Simulation summary

Task: estimate the HSE result for Li2NiP2 in P21/c.
Answer: computed bandgap 0.00 eV

Task: estimate the r2SCANh result for La2Ac2N2Te3 in C2/m.
Answer: computed bandgap 1.82 eV

Experimentally, LiMgP (F-43m) has a band gap of 2.43 eV (optical).
Task: estimate the LAK result for LiMgP in Fddd, #70.
Answer: computed bandgap 2.37 eV

Q: What does GW (G0W0@r2SCAN) give for LiSrBi in P63/mmc (start: r²SCAN)?
A: The computed bandgap is 1.60 eV.